Calculated properties

Formula	Symmetry	System	Method	Remark	Result	experiment
indium monobismuthide	F-43m, no. 216	(110) in-plane biaxial strain of -0.8%	r²SCAN	doubtful	near-Fermi-level density of states (DOS, window half-width ≈ 0.2 eV) 0.059 states/eV per atom	-
CuZnO2	P4mm, no. 99	-	rVV10	-	V/N 12.5 Å³/atom	-
cubic caesium lead chloride	-	-	CHGNet 0.3.0 (machine-learned potential)	-	lowest Γ-point phonon frequency excluding acoustic modes (imaginary reported as negative) -41.27 cm^-1	-
KGaGeO4	P63	on the lattice of KGaSiO4	GGA-PBEsol	-	lowest Γ-point phonon frequency excluding acoustic modes (imaginary reported as negative) -101.3 cm^-1; direction-averaged optical dielectric constant 2.952; static refractive index n(0) averaged over directions 1.718; linear birefringence (e-ray index minus o-ray index) -0.039	-
B4N3As	Pmm2, no. 25	-	GFN1-xTB (tight binding)	doubtful: it relaxed to a cell whose proportions differ from the given one's by over 8%	V/N 10.3 Å³/atom	-
Be3Cu	C2/m	-2% biaxial strain in the (010) plane	DFT-LDA	-	unit cell dimension a 7.695 Å; unit cell dimension b 2.730 Å; unit-cell parameter c 6.966 Å; crystallographic density Dx 4.544 g/cm³; mean nearest-neighbour distance 2.185 Å; shortest Cu–neighbor distance in the first coordination shell 2.225 Å	-
Li2AsPS6	Cm, no. 8	(100) in-plane biaxial strain of +2%	GW (G0W0 from PBE)	-	calculated minimum direct energy gap 3.281 eV	-
delafossite copper aluminum dioxide	R-3m, no. 166	-	r²SCAN	doubtful	directionally averaged hole effective mass (harmonic mean) 2.467 m_0	hole mass = 0.9 m_e (delafossite 3R, single crystal, in the basal plane, 300 K, ARPES)
MgZnO2	P3m1, no. 156	uniaxial strain ε = -3% along [0001]	GGA-PBE	-	calculated bandgap energy 1.76 eV	MgZnO2 (alloy, P63mc): band gap = 4.5 eV (film)
half-Heusler TiNiSi	-	uniaxial strain ε = -0.8% along [111]	GGA-PBE	-	unit cell dimension a 5.567 Å; crystallographic density Dx 5.184 g/cm³; mean nearest-neighbour distance 2.398 Å; shortest Si–neighbor distance in the first coordination shell 2.397 Å; maximum first-shell Si–neighbour separation r_max 2.415 Å; mean strain normal to the load axis 0.188 %	-
SnMoS3Se	P3m1, no. 156	under 3 GPa pressure	r²SCAN+rVV10	-	V/N 19.9 Å³/atom	-
RuNbN2	P2/m	-	r²SCAN	-	V/N 10.3 Å³/atom	-
Sc2GeSiO7	Cm	+3% shear strain between [010] and [001]	GGA-PBE	-	energy difference ΔE with respect to the unstrained lattice 2.606 meV per atom; σ_shear 2.228 GPa	-
MgZn3O4	P3m1, no. 156	(0001) in-plane biaxial strain of -3.6%	HSE06@PBE	-	calculated bandgap energy 2.83 eV	MgZn3O4 (alloy, P63mc): band gap = 3.83 eV (film, optical absorption)
Al4P3As	Cm, no. 8	-	GFN1-xTB (tight binding)	-	compression modulus 69 GPa	-
AuInSe2	I4/mcm, no. 140	-	r²SCAN	-	V/N 23.5 Å³/atom	-
baria	P4/nmm, no. 129	-	DFT-LDA	-	electron band mass 0.70 m_0	BaO (phase not stated): electron mass = 0.59 m_e (600 K, Hall mobility)
MnFe3	P4/mmm, no. 123	-	LDA (VWN)	-	near-Fermi-level density of states (DOS, window half-width ≈ 0.2 eV) 1.118 states/eV per atom; average band velocity magnitude at EF 2.379 10⁵ m/s; electron spin polarization in an energy window around EF 40.80 %; highest spin magnetic moment among all atomic sites 2.254 μ_B	-
trilithium arsenide	P6_3/mmc, no. 194	-	revPBE+D3(BJ)	-	V/N 14.0 Å³/atom	volume = 16.27 Å³/atom (diffraction)
Mo2SeS3	-	isolated sheet, +2.4% uniaxial strain along the shortest lattice vector, other dimensions fixed	Stillinger-Weber (force field)	-	energy difference ΔE with respect to the unstrained lattice 5.152 meV per atom; uniaxial membrane stress (negative in compression) 2.310 N/m	-
GeSi3O8	C2	+0.8% biaxial strain in the (001) plane	HSE	-	calculated bandgap energy 6.92 eV	-
alpha-elemental magnesium	-	(11-20) in-plane biaxial strain of -1.6%	EAM (force field)	-	energy difference ΔE with respect to the unstrained lattice 2.472 meV per atom; mean in-plane stress σ∥ (positive = tensile) -1.070 GPa	-
InBAlAs3	Imm2, no. 44	-	HSE	-	calculated bandgap energy 0.90 eV	-
Li2TaNbO6	C2, no. 5	(001) in-plane biaxial strain of -1.5%	SevenNet-0 (machine-learned potential)	-	V/N 12.1 Å³/atom	-